BaCd2 (space group Imma); r²SCAN+rVV10; mass density 6.47 g/cm³; cohesive energy Ec 2.00 eV atom⁻¹; N(EF) 0.563 per eV per atom
zircon-type scandium vanadate, start: r²SCAN; GW (G0W0@r²SCAN); theoretical VBM–CBM gap 4.68 eV; vs observed: optical gap = 3.49 eV (77 K, lowest band of the luminescence excitation spectrum)
PtGe2 (space group Pnnm), (110) surface; RPBE; work function 4.21 eV
Y2SbSe (space group No. 166); r²SCAN+rVV10; mass density 5.92 g/cm³; energy above the convex hull of competing phases 7 meV atom⁻¹; cohesive energy Ec 5.28 eV atom⁻¹; N(EF) 0.37 per eV per atom
olivine-type sodium lutetium germanate; HSE06 hybrid DFT; theoretical min. direct gap 5.53 eV; theoretical band gap with SOC 5.49 eV; mass density 5.90 g/cm³; energy above the convex hull of competing phases -38 meV atom⁻¹
GeSi7 (space group P-43m), interstitial P; r2SCAN meta-GGA; volume change on inserting one P atom 18.0 Å3; change in total magnetic moment of the cell on adding one P atom 0.00 μB
α-yttrium sulfide fluoride (space group No. 129); r2SCAN meta-GGA; ΔEf -3.35 eV atom⁻¹
BaB2S4 (space group Cc), Cl on S's site; the study of a defect in HSE06 (with r²SCAN+rVV10's lattice and size correction); EA − E_VBM of the defect (HSE06) 3.61 eV; deepest defect energy level above the VBM or below the CBM, whichever is closer (DFT-HSE06) 0.64 eV; EC − ED of the dopant (HSE06) 0.64 eV
iridium monoboride (IrB) (space group No. 187), (11-20) face; DFT (PBEsol); E_surf 2.51 J/m²
CaHg3Sn (space group No. 107), (105) face; r2SCAN meta-GGA (remark: perhaps lowered by a distortion); E_surf 0.27 J/m²
aluminium phosphate (AlPO4) (space group No. 82); r2SCAN meta-GGA; mass density 2.19 g/cm³; energy above the convex hull of competing phases 7 meV atom⁻¹; cohesive energy Ec 5.91 eV atom⁻¹; vs observed: AlPO4 (berlinite, P3121): density = 2.64 g/cm³ (natural crystal)
Ba2Sc2O5 (space group No. 55), start: r²SCAN; G0W0@r²SCAN; lowest direct QP gap from one-shot GW starting from r2SCAN 4.72 eV; difference between the direct and fundamental band gaps (G0W0 from r2SCAN) 0.13 eV
Ga35RuN36 (space group No. 8); r2SCAN meta-GGA; shear elastic modulus 95 GPa; Young's modulus E 245 GPa
Pb2Mn3O8 (space group C2/m); r²SCAN+rVV10; incompressibility 84 GPa
V2P3O10 (space group P21/m), neutral V vacancy; r²SCAN+U; ΔM_tot per vacancy 3 μB
PdCu3Au4 (space group No. 123), (103) face; r2SCAN meta-GGA; E_surf 1.22 J/m²
Hf2CoP (space group P21/m), (100) surface, no spin; r2SCAN meta-GGA; E_surf 1.90 J/m²
B2 SmZn; r2SCAN meta-GGA; shear elastic modulus 29 GPa; Young's modulus E 74 GPa
TcMn4Ge3 (space group No. 162); r2SCAN meta-GGA; ΔEf -0.20 eV atom⁻¹
NbPdSi (space group No. 62), (112) face; r2SCAN meta-GGA; work function 4.70 eV
β-magnesium molybdate, O interstitial (O(i)); the study of a defect (r²SCAN, against HSE06's band edges); mid-gap defect formation energy in the most favourable chemical-potential limit 2.58 eV; interstitial formation energy at mid-gap (elemental reference) 1.48 eV
Ba6IrAu (space group P21/m), no spin; r2SCAN meta-GGA; mass density 5.51 g/cm³; cohesive energy Ec 3.13 eV atom⁻¹; N(EF) 0.876 per eV per atom
ilmenite-type ZnGeO3 (space group R-3); a fit to the RPA's screening (on r²SCAN's bands); screening parameter μ 1.50 Å⁻¹
In2AsTe3 (space group No. 71), (110) face; RPBE; work function 3.99 eV
Ca5Ge3 (space group No. 140); r2SCAN meta-GGA; total magnetic moment per atom 0.00 μ_B/atom
MgPd6Sb (space group No. 225); r2SCAN meta-GGA; mean atomic volume 15.7 A^3/atom
Al4Bi3As (space group I-42m); r²SCAN+rVV10; elongation of the Wulff shape 1.04; ECS flatness 1; Wulff area fraction of the main facet family 56 %; weighted surface energy of the Wulff shape 0.658 J/m²; formation energy of a 5 nm nanoparticle 0.047 eV atom⁻¹; Wadell sphericity of the Wulff polyhedron 0.94
Bi4As2Se3 (space group No. 164), Yb on the Bi site (YbBi); the study of a defect (r²SCAN+rVV10, against HSE06's band edges); mid-gap defect formation energy in the most favourable chemical-potential limit 0.72 eV
molybdenum (Mo); DFT-LDA; total magnetic moment per atom 0.00 μ_B/atom
Ti2Fe3Si (space group P63/mmc); r2SCAN meta-GGA; mass density 6.25 g/cm³; energy above the convex hull of competing phases -46 meV atom⁻¹; cohesive energy Ec 5.16 eV atom⁻¹; N(EF) 0.36 per eV per atom
TiPd15B8 (space group No. 8); r2SCAN meta-GGA; shear elastic modulus 45 GPa; Young's modulus E 125 GPa
promethium iodide (PmI3) (space group No. 194), vacancy on the I sublattice (VI); the study of a defect in DD-RSH-CAM (with r²SCAN+rVV10's lattice and size correction) (remark: 4f levels left out); DD-RSH-CAM depth of the defect's deepest level from the nearer band edge 0.95 eV; anion vacancy donor level below the conduction band minimum (DD-RSH-CAM) 0.95 eV